[GGA-PBEsol] Zr3Ti2N5 [C2/m, monoclinic]: energy of formation = -1.91 eV/atom
[GGA-PBEsol] SrAl2TiO6 [P4/mmm, tetragonal]: shear modulus (Hill average) = 127.3 GPa, Young's modulus (Hill average) = 314.5 GPa, elastic constant C11 = 363.1 GPa, elastic constant C12 = 141.7 GPa, elastic constant C13 = 98.13 GPa
[SevenNet-0+D3(BJ) (machine-learned potential)] cubic NaTaO3 [Pm-3m, cubic], +3% strain applied along the [001] axis: volume = 12.7 Å³/atom; vs experiment: unstrained NaTaO3 (Pm-3m): volume = 12.15 Å³/atom (diffraction)
[DFT-LDA] Mn6GaSnC2 [P4/mmm]: density of states within about 0.2 eV of the Fermi level = 0.788 states/eV per atom, spin polarisation near the Fermi level = -37.82 %, largest spin moment on one atom = 1.135 μB